DFT results

compound	space group	theory	remark	cell volume per atom [Å3/atom]	experiment
stillwellite-type SrBPO5	No. 154	MACE-MPA-0 (machine-learned potential)	-	12.0	volume = 11.54 Å³/atom (diffraction)
Y2Ta2C3	No. 12	r²SCAN	-	15.6	-
Cr5Ir4	No. 139	r²SCAN	doubtful: two programs disagree under PBEsol	12.8	-
ordered Hf0.2Ti0.8N	No. 71	GGA-PBEsol	-	9.8	-